DFT results

Y4NiPd15P8 (space group C2) by r2SCAN → unit-cell parameter a 9.258 Å, unit-cell parameter b 13.04 Å, lattice constant c 8.160 Å
HfTiInAl (space group I4/mmm) by vdW-DF2 → longitudinal acoustic velocity (polycrystalline average) 4.443 km/s, polycrystalline transverse sound velocity 2.436 km/s, Debye temperature derived from elastic moduli 297.8 K
Sc4RuCo (space group I422) by MACE-MPA-0 (machine-learned potential) → Voigt–Reuss–Hill shear modulus 26.59 GPa, Hill-averaged Young's modulus 71.66 GPa, elastic tensor component C11 130.9 GPa, elastic tensor component C12 78.03 GPa, elastic tensor component C13 41.76 GPa, elastic tensor component C33 125.4 GPa
MnIn2SnO6 (space group R-3), neutral Cu interstitial, 30-atom cell, from the pure elements by N12 (remark: not the ground state; doubtful: it includes the strain energy of another functional's geometry) → energy of formation 2.09 eV
MgZn2-type KAg2 by LDA (remark: doubtful: it includes the strain energy of another functional's geometry) → formation enthalpy 0.04 eV atom⁻¹
MgPd2Au5 (space group Pbam), neutral Au-on-Pd antisite, 32-atom cell, from the pure elements by r2SCAN+D3(BJ) → energy of formation 0.41 eV
Pd4Au4Bi (space group I4/mmm), (110) surface, 12.3 Å film by PBEsol → density of states within about 0.2 eV of the Fermi energy 0.377 states/eV per atom
(100)-oriented CsCuCoS2 surface (space group I-4m2), t_film = 5.7 Å by r2SCAN (remark: doubtful) → magnetic moment per atom 0.42 μB/atom
chalcopyrite AgGaTe2, germanium dopant on a gallium site (GeGa), 1 out of 8 by PET-OMAD-S+D3(BJ) (machine-learned potential) → energy of substitution 1.17 eV
MnRhSi (space group Pnma), Ir substituting for Rh, 1 in 8 by r2SCAN → energy of substitution 0.05 eV
orthorhombic La2CuO4, barium dopant on a lanthanum site (BaLa), 1 out of 8 by r2SCAN+SOC (remark: doubtful: it includes the strain energy of another functional's geometry) → energy of substitution 2.44 eV
(10-10)-oriented Zr6ZnSb2 surface (space group P-62m), t_film = 6.6 Å by PBEsol → workfunction 3.82 eV
(001)-oriented monazite-type SrSeO4 surface, t_film = 6.9 Å by r2SCAN → theoretical VBM–CBM gap 4.60 eV
NbCo2Ni (space group R-3m) by SevenNet-l3i5 (machine-learned potential) → lowest zone-center optical phonon frequency (negative if imaginary) 73.33 1/cm
ordered HfS1.5Se0.5 (space group P2_1/m), free-standing 2D crystal, layer count 1 by MGGAC (remark: doubtful) → VBM depth below vacuum 6.79 eV
MgPt2In, (100) surface slab, thickness ≈ 8 Å, indexed as {110} in the underlying tetragonal cell, Al substituted for the outermost In by PBEsol → workfunction 4.38 eV
ordered GaP0.5As0.5 (space group P1), tin dopant on a gallium site (SnGa) (site 3 of 4), in-plane biaxial strain of +2%, (010) orientation (pseudocubic {110}), 1-in-16 substitution by PBEsol → theoretical widest DOS gap near the Fermi level EF 0.595 eV, theoretical occupied-unoccupied gap 0.000 eV; vs lab value: undoped GaP0.5As0.5 (alloy, F-43m): band gap = 2.0 eV (300 K)
Ta2WMn (space group Fm-3m) by HSE06 → formation enthalpy 0.30 eV atom⁻¹
Ni3V2O8 (space group Cmce) by HISS → theoretical widest DOS gap near the Fermi level EF 4.236 eV, theoretical occupied-unoccupied gap 4.236 eV, largest atomic spin magnetic moment 1.752 Bohr magnetons; vs lab value: band gap = 2.29 eV (Kagome staircase, single crystal, 300 K, optical absorption), ordered moment = 2.28 μB (single crystal, for Ni, 0.1 K, single-crystal neutron diffraction)
Hf5NbRu4 (space group P4/mmm), (110) surface, 9.1 Å film by PET-OMAD-S (machine-learned potential) → surface energy per unit area 2.13 J m-2
(100)-oriented BaCo2Ga5 surface (space group Immm), t_film = 6.1 Å by HSE06 (remark: doubtful: it includes the strain energy of another functional's geometry) → surface energy per unit area 1.06 J m-2
HgTl4S2 (space group P-1), arsenic dopant on a sulfur site (AsS), 1 out of 10 by r2SCAN+rVV10+SOC (remark: doubtful: it includes the strain energy of another functional's geometry) → energy of substitution 1.77 eV
(100)-oriented Cd2HgS3 surface (space group Cmc2_1), t_film = 18.6 Å by PBEsol → surface energy per unit area 0.38 J m-2
CaCu2GaGe (space group Imm2) by MACE-MPA-0 (machine-learned potential) → formation enthalpy -0.33 eV atom⁻¹